InSn [C2/m], (010) surface, 8.5 Å film | DFT (PBEsol) | computed E_gap: 0.00 eV [measured: bulk InSn (phase not stated): band gap 0 eV (a metal, no gap)]
In₃GaP₄ [P4̄3m] | GW (G0W0@PBE) | computed E_gap: 1.38 eV [measured: In0.75Ga0.25P (P63mc): band gap 1.6 eV (nanostructure, 10 K, photoluminescence assigned to band-to-band emission)]
FePt (iron platinum), film with its surfaces parallel to the (110) planes, about 8 Å thick, with Mn for the outermost Fe | vdW-DF-cx | computed E_gap: 0.00 eV
C40 niobium disilicide [P6₂22] | revPBE | computed E_gap: 0.00 eV [measured: band gap 0 eV (a metal, no gap)]
MgSb2O6 [P42/mnm], (100) surface, 9.5 Å film | PBE0@PBE | computed E_gap: 4.23 eV [measured: bulk MgSb2O6 (P42/mnm): optical gap 4.3 eV (powder, optical)]
rhombohedral chromium(III) chloride | PBE+D2 | computed E_gap: 1.63 eV [measured: optical gap 1.76 eV (single crystal, low-temperature absorbance)]
OsSe2, (001) film, about 9 Å thick, with S for the outermost Se | HSE06 hybrid DFT | computed E_gap: 0.85 eV
Nb (niobium), (001) face, 8.2 Å film | DFT (PBE) | computed E_gap: 0.00 eV [measured: bulk Nb (Im-3m): band gap 0 eV (a metal, no gap)]
CaMgTe2 [P3m1], (11-20) surface, 4.7 Å film | DFT (PBEsol) | computed E_gap: 2.54 eV
RbAlF₄ (rubidium tetrafluoroaluminate) [P4/mbm] | PBE0 | computed E_gap: 10.17 eV
AgTlSe [Pnma] | HSE06@PBE | computed E_gap: 1.11 eV
insoluble anhydrite (calcium sulfate), (001) face, 3.5 Å film | r2SCAN+D3(BJ) | computed E_gap: 5.64 eV